{"compound": "Li6CS", "space_group": "P-6m2", "system": "+1.5% biaxial strain in the (0001) plane", "method": "DFT-PBE", "a-axis length [angstrom]": 4.053, "cell length c [angstrom]": 7.206, "density ρ [g cm⁻³]": 1.389, "avg. NN distance rNN [angstrom]": 2.186, "minimum first-shell coordination distance d_min of S [angstrom]": 2.340, "longest center-to-vertex distance in the S coordination polyhedron [angstrom]": 2.800}
{"compound": "La1 O6 Sc2 Y1", "space_group": "Pm", "system": "at 1.5 GPa", "method": "DFT-PBE", "a-axis length [angstrom]": 6.111, "b lattice parameter [angstrom]": 3.631, "cell length c [angstrom]": 6.189, "density ρ [g cm⁻³]": 5.016, "avg. NN distance rNN [angstrom]": 2.126, "minimum first-shell coordination distance d_min of Sc [angstrom]": 1.947}
{"compound": "Ge1 Si4", "space_group": "R3m", "system": "-2% uniaxial strain along [0001]", "method": "DFT-PBE", "a-axis length [angstrom]": 3.916, "cell length c [angstrom]": 46.80, "density ρ [g cm⁻³]": 2.965, "avg. NN distance rNN [angstrom]": 2.358, "minimum first-shell coordination distance d_min of Ge [angstrom]": 2.395, "longest center-to-vertex distance in the Ge coordination polyhedron [angstrom]": 2.396}
{"compound": "Al3 As2 P1", "space_group": "P3m1", "system": "-1.2% biaxial strain in the (0001) plane", "method": "DFT-PBEsol", "a-axis length [angstrom]": 3.919, "cell length c [angstrom]": 9.782, "density ρ [g cm⁻³]": 3.340, "avg. NN distance rNN [angstrom]": 2.400, "minimum first-shell coordination distance d_min of As [angstrom]": 2.425, "longest center-to-vertex distance in the As coordination polyhedron [angstrom]": 2.455}
{"compound": "Ge1 Ni1 Pt1 Si1", "space_group": "Pm", "method": "DFT-PBEsol", "a-axis length [angstrom]": 5.481, "b lattice parameter [angstrom]": 3.473, "cell length c [angstrom]": 5.875, "density ρ [g cm⁻³]": 10.53, "avg. NN distance rNN [angstrom]": 2.355, "β angle of the conventional unit cell [°]": 90.42}
{"compound": "C4 Ru1 Sc3", "space_group": "Immm", "system": "-1% biaxial strain in the (001) plane", "method": "DFT-PBEsol", "a-axis length [angstrom]": 3.250, "b lattice parameter [angstrom]": 4.420, "cell length c [angstrom]": 12.34, "density ρ [g cm⁻³]": 5.321, "avg. NN distance rNN [angstrom]": 1.867, "minimum first-shell coordination distance d_min of C [angstrom]": 1.424, "experimental value": "C4 Ru1 Sc3 (Immm): a = 3.311, b = 4.489, c = 12.385 Å (293 K, diffraction, on the paper's own axes)"}
{"compound": "Ag3 Cu3 Sn2", "space_group": "Pmm2", "system": "+2% biaxial strain in the (001) plane", "method": "DFT-PBEsol", "a-axis length [angstrom]": 4.580, "b lattice parameter [angstrom]": 5.917, "cell length c [angstrom]": 4.827, "density ρ [g cm⁻³]": 9.543, "avg. NN distance rNN [angstrom]": 2.726, "minimum first-shell coordination distance d_min of Ag [angstrom]": 2.715}
{"compound": "Co1 O6 Pt1 Sm2", "space_group": "P2₁/c", "method": "PBE+U", "a-axis length [angstrom]": 5.407, "b lattice parameter [angstrom]": 5.844, "cell length c [angstrom]": 9.446, "β angle of the conventional unit cell [°]": 124.8}
{"compound": "Br1 Eu1 I1", "space_group": "Pnma", "method": "PBE+U", "a-axis length [angstrom]": 8.509, "b lattice parameter [angstrom]": 4.863, "cell length c [angstrom]": 9.834, "experimental value": "a = 8.372, b = 4.74, c = 9.799 Å (293 K, diffraction, on the paper's own axes)"}
{"compound": "Mo1 S8 W3", "space_group": "Imm2", "system": "-2% biaxial strain in the (010) plane", "method": "PBE+D3(BJ)", "a-axis length [angstrom]": 3.090, "b lattice parameter [angstrom]": 24.39, "cell length c [angstrom]": 5.351, "density ρ [g cm⁻³]": 7.444, "avg. NN distance rNN [angstrom]": 2.393, "minimum first-shell coordination distance d_min of Mo [angstrom]": 2.388}
{"compound": "Ge1 In2 O7 Si1", "space_group": "Cm", "system": "+3.6% biaxial strain in the (001) plane", "method": "DFT-PBEsol", "a-axis length [angstrom]": 6.838, "b lattice parameter [angstrom]": 9.086, "cell length c [angstrom]": 4.698, "density ρ [g cm⁻³]": 5.184, "avg. NN distance rNN [angstrom]": 1.772, "minimum first-shell coordination distance d_min of In [angstrom]": 2.126}
{"compound": "rocksalt lanthanum monotelluride", "space_group": "Fm3̄m", "method": "DFT-PBE", "a-axis length [angstrom]": 6.484, "density ρ [g cm⁻³]": 6.494, "avg. NN distance rNN [angstrom]": 3.242, "experimental value": "a = 6.42 Å (NaCl structure, X-ray powder diffraction), density 6.68 g/cm³ (cubic, theoretical density)"}
{"compound": "YSc2N3", "space_group": "C2/m", "system": "+0.75% uniaxial strain along [010]", "method": "DFT (LDA)", "a-axis length [angstrom]": 16.77, "b lattice parameter [angstrom]": 3.256, "cell length c [angstrom]": 5.593, "density ρ [g cm⁻³]": 5.095, "avg. NN distance rNN [angstrom]": 2.253, "minimum first-shell coordination distance d_min of Sc [angstrom]": 2.228}
{"compound": "Li1 Na1 Nb1 O6 Ta1", "space_group": "R3", "system": "+3.6% uniaxial strain along [0001]", "method": "DFT-PBE", "a-axis length [angstrom]": 5.319, "cell length c [angstrom]": 15.84, "density ρ [g cm⁻³]": 5.133, "avg. NN distance rNN [angstrom]": 1.972, "minimum first-shell coordination distance d_min of O [angstrom]": 1.890, "longest center-to-vertex distance in the O coordination polyhedron [angstrom]": 2.165}
{"compound": "tetragonal YOCl", "space_group": "P4/nmm", "system": "-1.5% biaxial strain in the (001) plane", "method": "DFT-PBEsol", "a-axis length [angstrom]": 3.806, "cell length c [angstrom]": 6.727, "density ρ [g cm⁻³]": 4.784, "avg. NN distance rNN [angstrom]": 2.481, "minimum first-shell coordination distance d_min of Cl [angstrom]": 3.013, "longest center-to-vertex distance in the Cl coordination polyhedron [angstrom]": 3.806, "experimental value": "unstrained YOCl (tetragonal, PbFCl type, P4/nmm): a = 3.908, c = 6.605 Å (single crystal)"}
{"compound": "Ge6 Si5 Sn1", "space_group": "P4̄m2", "method": "DFT-PBE", "a-axis length [angstrom]": 4.025, "cell length c [angstrom]": 17.10, "density ρ [g cm⁻³]": 4.165, "avg. NN distance rNN [angstrom]": 2.451}